First-principles data

[DFT-r2SCAN] ordered PtPdGe0.5Si1.5 (Pm, no. 6), at p = 10 GPa: density of electronic states g(E) within roughly 0.2 eV on either side of the Fermi level = 0.224 states/eV per atom
[DFT-r2SCAN] cadmium magnesium telluride (Cd2MgTe3) (I-4m2, no. 119): cell volume per atom = 34.8 Å³ per atom
[DFT-PBE] ordered InSe0.5S0.5 (Pmn21, no. 31), biaxial ε∥ = +0.8%, (001) plane: electron effective mass m* = 0.39 m_0
[DFT-PBE] ordered Ge0.5Si0.5O2 (P21/c, no. 14): lattice parameter along the a axis = 5.171 Å, cell parameter along the b axis = 4.372 Å, unit-cell parameter c = 5.170 Å, crystal density = 5.137 g/cm³, mean nearest-neighbor separation = 1.797 Å, angle β between the conventional lattice vectors a and c = 114.3 deg
[DFT-r2SCAN] rutile germanium oxide: minimum optical phonon frequency ω_min at the Γ point (imaginary modes negative) = 166.3 cm^-1
[SevenNet-0 (machine-learned potential)] titanium vanadium niobium oxide (TiV2NbO8) (Immm, no. 71): minimum optical phonon frequency ω_min at the Γ point (imaginary modes negative) = -362.5 cm^-1
[DFT-PBEsol] perovskite lanthanum scandate, +3% uniaxial strain parallel to [100]: lattice parameter along the a axis = 5.937 Å, cell parameter along the b axis = 7.979 Å, unit-cell parameter c = 5.584 Å, crystal density = 5.822 g/cm³, mean nearest-neighbor separation = 2.147 Å, minimum first-shell coordination distance d_min of O = 2.085 Å [measured: LaScO3 (Pnma): a = 5.791, b = 8.095, c = 5.68 Å (diffraction, on the paper's own axes); unstrained LaScO3 (perovskite, Pnma): density 5.786 g/cm³ (from unit-cell volume)]
[DFT-PBEsol] m-hafnium dioxide, biaxial ε∥ = +2.4%, (001) plane (remark: doubtful): reciprocal of the direction-averaged inverse hole effective mass = 2.505 m_0
[DFT-PBE] ordered In0.75Ga0.25N (Cm, no. 8): cell volume per atom = 14.9 Å³ per atom
[DFT-PBEsol] D022 Ni3V: bulk resistivity × MFP, basal plane = 11.65 10⁻¹⁶ Ω m², ρ0λ along c = 11.59 10⁻¹⁶ Ω m²
[HSE06@PBE] Zn5SeTe4 (Imm2): theoretical lowest direct band-gap energy E_dir = 1.877 eV
[DFT-PBEsol] alpha-germanium (remark: without LO-TO splitting): highest-frequency Γ mode without LO–TO splitting = 285 cm^-1 [measured: highest zone-centre phonon 300 cm⁻¹ (at room temperature, by Raman spectroscopy, on intrinsic Ge)]